Computed values

According to DFT-PBEsol, GaMg$_{2}$CsSe$_{4}$ (#121) has a volume of 28.0 Å³ per atom.
Experimentally, Sn2S3 (Pnma) has a volume of 23.28 Å³/atom (diffraction). According to r2SCAN+rVV10, tin sesquisulfide (#166) has a volume of 23.1 Å³ per atom.
At the PET-OMat-S (machine-learned potential) level, AcZn2PAs4 (I-42m) shows a volume of 24.0 Å³ per atom.
According to rSCAN, ditantalum silicide (#140) (+1.2% strain applied along the [100] axis) has a volume of 16.1 Å³ per atom.
According to OFR2, Ag2Zn2TeO6 (C2/m) (at 4 GPa) has a volume of 13.0 Å³ per atom.
At the DFT-r2SCAN level, In$_{2}$YCsI$_{4}$Br$_{2}$ (#1) (-1% strain applied along the [001] axis) shows a volume of 46.6 Å³ per atom.
At the DFT-PBEsol level, LaSrO$_{4}$ (#8) ((100) in-plane biaxial strain of +1.5%) shows a volume of 16.0 Å³ per atom.
According to PET-OMat-S (machine-learned potential), Ti3MnFe2 (P4/mmm) (at 4 GPa) has a volume of 12.7 Å³ per atom.
According to DFT-HSE06, Ta2NbIr (P4/mmm) has a volume of 16.7 Å³ per atom.
According to DFT-r2SCAN, ordered MgSe$_{0.25}$Te$_{0.75}$ (#160) ((0001) in-plane biaxial strain of -1.6%) has a volume of 31.2 Å³ per atom.
According to DFT (LDA), Sn$_{2}$CdPbTe$_{3}$Se (#47) has a volume of 28.7 Å³ per atom.
According to DFT-r2SCAN, Sc2AgGa3 (Pmm2) (at 16 GPa) has a volume of 15.7 Å³ per atom.
At the MACE-MPA-0 (machine-learned potential) level, Zn$_{6}$Ni$_{3}$Rh$_{2}$Co (#71) shows a volume of 12.8 Å³ per atom.
At the DFT-PBEsol level, ordered In$_{0.25}$Ga$_{0.75}$P$_{0.5}$Sb$_{0.5}$ (#6) (-3% strain applied along the [100] axis) shows a volume of 24.8 Å³ per atom.
According to CHGNet 0.3.0 (machine-learned potential), MgHg4S4Se (R3m) (-0.8% biaxial strain in the (0001) plane) has a volume of 26.9 Å³ per atom.
According to EAM (force field), NiPt$_{2}$Co (#10) ((001) in-plane biaxial strain of +1.2%) has a volume of 12.9 Å³ per atom.
At the DFT-r2SCAN level, TiNbSi (#69) shows a volume of 15.9 Å³ per atom.
According to PET-OMat-S (machine-learned potential), B$_{2}$PSb (#26) has a volume of 14.8 Å³ per atom.
Measurements on unstrained Ni4Mo (I4/m) find a volume of 11.66 Å³/atom (diffraction). At the DFT (LDA) level, β-Ni$_{4}$Mo ((001) in-plane biaxial strain of -1.5%) shows a volume of 10.8 Å³ per atom.
According to Hartree-Fock+SOC, chalcopyrite magnesium germanium arsenide (at a pressure of 1.5 GPa) has a volume of 24.9 Å³ per atom.
According to r2SCAN+SOC, AgYCaTe$_{3}$ (#63) has a volume of 29.9 Å³ per atom.
At the DFT-PBEsol level, Ga$_{5}$N$_{2}$PSbAs (#8) shows a volume of 17.7 Å³ per atom.
According to DFT-r2SCAN, half-Heusler BiIrHf has a volume of 22.0 Å³ per atom.
According to HISS, NbRuNiAl (F-43m) has a volume of 13.8 Å³ per atom.
According to PET-OMat-S (machine-learned potential), RhAl2 (Cmcm) has a volume of 14.3 Å³ per atom.
At the CHGNet 0.3.0 (machine-learned potential) level, HfSn$_{2}$O$_{4}$ (#135) shows a volume of 17.1 Å³ per atom.
At the DFT (LDA) level, RhRbO$_{2}$ (#166) shows a volume of 12.8 Å³ per atom.
According to HSEsol, Ir$_{3}$Ni$_{5}$Ta$_{4}$ (#12) has a volume of 13.5 Å³ per atom.
According to PET-OMat-S (machine-learned potential), Al$_{2}$Cs$_{2}$P$_{2}$S (#12) ((001) in-plane biaxial strain of +2%) has a volume of 29.3 Å³ per atom.
At the DFT (LDA) level, Cu2HgSnS2Te2 (Fmm2) shows a volume of 24.4 Å³ per atom.
At the DFT-PBEsol level, V$_{3}$Hf (#225) shows a volume of 14.9 Å³ per atom.
As measured, SrZrO3 (Pnma) has a volume of 13.79 Å³/atom (diffraction). According to DFT-PBEsol, SrZrO3 (R-3c) has a volume of 13.7 Å³ per atom.